Calculated properties

r²SCAN run on CuBiSCl2 [Cmcm] finished: calculated E_g (direct) = 0.852 eV [expt.: band gap 1.44 eV (polycrystal, optical transmission)]
LDA run on trigonal Ti2TaCu3 [P3m1] finished: density of electronic states g(E) within roughly 0.2 eV on either side of the Fermi level = 1.017 states/eV per atom